compound	symmetry	case	theory	remark	result	measured
C11H6ClO3P	P-1	at 4.5 GPa	PBE0	-	calculated band gap 3.75 eV	-
C22H12N2O2S	P-1	at 1 GPa	TM	doubtful	electron effective mass 4.68 electron masses	-
selenium trioxide (SeO3)	R-3c	-	HSE06 hybrid DFT	-	calculated band gap 2.22 eV	-
TaPt3	I4/mmm	-	MACE-MPA-0 (machine-learned potential)	-	bulk modulus 286 GPa	-
Ni7Sn	Fm-3m	at 4.5 GPa	DFT (PBEsol)	-	volume 11.2 Å³ per atom	-
Cu2FeAlO4	P-3m1	-	r2SCAN meta-GGA	-	formation energy -1.75 eV per atom	-
SrZnOTe	P6_3mc	-	r2SCAN meta-GGA	-	hole mass (harmonic mean over directions) 0.344 m_e	-
Al3B2Sb5	I-4m2	-4.5% biaxial strain in the (001) plane	PET-MAD-S 1.6+D3(BJ) (machine-learned potential)	-	energy relative to the unstrained cell 36.96 meV/atom; mean in-plane stress, positive in tension -5.619 GPa	-
cadmium zirconate (CdZrO3)	Pnma	-	vdW-DF2	-	volume 13.7 Å³ per atom	-
Ba2HfSTe2Se	Immm	+1.6% biaxial strain in the (010) plane	HSE06 hybrid DFT	-	longest distance from S to its first shell of neighbours 2.522 Å; strain normal to the (010) plane -0.743 %	-
AgCu4PtSn2	Pmm2	on the lattice of AgCu4NiSn2	r2SCAN meta-GGA	-	density of states within about 0.2 eV of the Fermi level 0.285 states/eV per atom	-
Ru9Ni	P-6m2	-	PET-OMat-S (machine-learned potential)	-	shear modulus (Hill average) 158.8 GPa; Young's modulus (Hill average) 400.9 GPa; elastic constant C11 507.6 GPa; elastic constant C12 168.0 GPa; elastic constant C13 158.1 GPa; elastic constant C33 548.0 GPa	-
Zr4RhGa	P4/mcc	-	PET-OMat-S (machine-learned potential)	-	shear modulus (Hill average) 27.57 GPa; Young's modulus (Hill average) 76.17 GPa; elastic constant C11 154.5 GPa; elastic constant C12 89.61 GPa; elastic constant C13 82.29 GPa; elastic constant C33 145.0 GPa	-
carbon disulfide (CS2)	Pbcn	-	BEEF-vdW	doubtful	electron effective mass 1.97 electron masses	-
InBAsSb	P4/mmm	-	DFT-LDA	-	formation energy 0.77 eV per atom	-
Pd2GeS6	C2/m	-	DFT (PBEsol)	-	calculated band gap 0.43 eV	-
CS14	R-3m	at 1.5 GPa	HSE06+D3	-	volume 24.0 Å³ per atom	CS14 (R-3m) at ambient pressure: volume 25.30 Å³/atom (diffraction)
Hf2SnGeO8	Cmmm	-	HSE06 hybrid DFT	doubtful: it includes the strain energy of another functional's geometry	formation energy -2.69 eV per atom	-
HfZrVS6	Cm	spins ferromagnetic	rVV10	-	formation energy -1.40 eV per atom	-
LuSe2	Pmmn	-1.5% uniaxial strain along [100]	PET-OMat-S (machine-learned potential)	-	volume 22.0 Å³ per atom	-
IrPt	I41/amd	-	r2SCAN meta-GGA	-	elastic Debye temperature 350.9 K	-
Fe3Ir	P63/mmc	-	DFT (PBEsol)	-	volume 10.9 Å³ per atom	-
LuCrO4	I4_1/amd	no spin	DFT (PBEsol)	-	volume 12.5 Å³ per atom	LuCrO4 (I41/amd): volume 12.71 Å³/atom (diffraction)
Ba2TlSbO6	Fm-3m	-4.5% biaxial strain in the (001) plane	r2SCAN meta-GGA	-	volume 14.2 Å³ per atom	-